Simulation summary

According to DFT-r2SCAN, ScAl3N4 in R3m (under biaxial strain of +1.5% in the (0001) plane, other dimensions fixed) has an ε_s of 9.8. Experimentally, Al0.75Sc0.25N (wurtzite, P63mc) has a static permittivity of 12.5 (film, along c, impedance spectroscopy).

At the DFT-HSE06 level, Sr2WO5 in C2/c (biaxial ε_∥ = -1.2%, (001) plane) shows a calculated band gap E_g of 3.92 eV. In the lab, unstrained Sr2WO5 (Pna21) shows a band gap of 4.0 eV (powder, UV-vis diffuse reflectance).